MS2 gives AuPdTi6 (space group Pm-3) an electronic density of states near the Fermi level (within about 0.2 eV) of 1.158 states/eV per atom. r²SCAN predicts that B2HfMo (space group Amm2) (using the TaMoB2 cell parameters) has an electronic density of states near the Fermi level (within about 0.2 eV) of 0.136 states/eV per atom, a Drude ħω_p (rms average over x, y and z) of 3.005 eV and an orientationally averaged ρλ figure of merit of 31.79 10⁻¹⁶ Ω m². rSCAN predicts that Li6NP (space group P-6m2) ((1,1) superlattice) has a computed band gap of 0.83 eV. MACE-MPA-0+D3(BJ) (machine-learned potential) predicts that AlIn3P2AsSb (space group P1) (-1% uniaxial strain along [010]) has a lowest q = 0 optical phonon frequency ν_opt (minus sign if imaginary) of 59.30 cm-1. MACE-MPA-0+D3(BJ) (machine-learned potential) gives CaINSr (space group P-3m1) a G_Hill of 31.72 GPa, a VRH-averaged elastic modulus E of 79.59 GPa, an elastic constant C11 of 103.0 GPa, an elastic constant C12 of 37.45 GPa, an elastic constant C13 of 26.81 GPa and an elastic constant C33 of 98.95 GPa. optB88-vdW gives AuSiAs (space group R3m) (-3% uniaxial strain along [11-20]) an elastic strain energy of 6.496 meV per atom and an axial stress under uniaxial loading (tensile positive) of -3.055 GPa. r²SCAN predicts that ordered Mg0.5Cd0.5Se0.5Te0.5 (space group R3m) (at a pressure of 2 GPa) has a V/N of 29.5 Å³/atom. PET-OMat-S (machine-learned potential) gives AgGeInS2Te2 (space group C2) a polycrystalline transverse sound velocity of 1.652 km/s and a Debye temperature from elastic constants of 175.8 K. HISS predicts that In3Rh2 (space group P-3m1) (uniaxial strain ε = -2.4% along [0001]) has a computed band gap of 0.00 eV. BEEF-vdW gives SbNO (space group Cc) (+0.5% biaxial strain in the (001) plane) a computed band gap of 1.16 eV. rev-vdW-DF2 predicts that AsSeCl (space group P63mc) has a computed band gap of 1.07 eV. r²SCAN predicts that WMo3 (space group C2/m) has an electronic density of states near the Fermi level (within about 0.4 eV) of 0.564 states/eV per atom. BEEF-vdW gives CaLa2Ga3 (space group P4/mmm) (-2.4% uniaxial strain along [001]) a V/N of 26.5 Å³/atom. DFT-LDA gives GeIn2MgN4 (space group I-42m) a hole effective mass (harmonic mean over directions) of 0.309 m_e. PET-OMAD-S (machine-learned potential) gives Al3CoPt2 (space group P4/mmm) (uniaxial strain ε = -1.5% along [110]) an elastic strain energy of 1.649 meV per atom and an axial stress under uniaxial loading (tensile positive) of -2.552 GPa. r²SCAN gives NaSScTe (space group Cc) a mean distance between the scandium site and the 2 closest atoms of 2.469 Å. MS-B86bl predicts that CaFe2HfO6 (space group R3) (remark: not the ground state) has a computed band gap of 0.73 eV. GFN1-xTB (tight binding) predicts that ordered Ge0.75Si0.25 (space group Pmma) ((010) plane strained biaxially by +3%) has a V/N of 24.7 Å³/atom. r²SCAN predicts that Y2S3 (space group P-3m1) has a V/N of 23.5 Å³/atom. Experiment gives Y2S3 (P21/m) a volume of 23.57 Å³/atom (293 K, diffraction). HLE17 predicts that ordered In0.2Al0.8P (space group I-4) has a hole effective mass (harmonic mean over directions) of 0.389 m_e. r2SCAN+SOC gives Ga5InP5Sb (space group P3m1) (under biaxial strain of +2.4% in the (0001) plane, other dimensions fixed) an elastic strain energy of 14.24 meV per atom and an average of the two in-plane principal stresses (tension taken as positive) of 3.993 GPa. HSE gives β-cristobalite O2Si (space group I-42d) ((001) plane strained biaxially by +1.6%) an a-axis length of 5.116 Å, a unit-cell parameter c of 7.284 Å, a volumetric mass density of 2.094 g/cc, an average nearest-neighbor distance of 1.609 Å, a distance from silicon to the closest atom in its first coordination shell of 1.609 Å and a longest Si–neighbour distance in the first coordination sphere of 1.609 Å. Measurements on unstrained O2Si (hexagonal) find a density of 2650 kg/m³ (298 K). Measurements on unstrained O2Si (β-cristobalite, I-42d) find a = 5.07, c = 7.17 Å. r²SCAN gives KLi2S3SbSe (space group Cm) a volumetric mass density of 2.917 g/cc, an average nearest-neighbor distance of 2.502 Å, an a-axis length of 8.603 Å, a b of 9.562 Å, a unit-cell parameter c of 6.425 Å and a conventional unit cell angle β of 131.1 °. r²SCAN predicts that AgScTe2 (space group P3m1) has a V/N of 29.3 Å³/atom.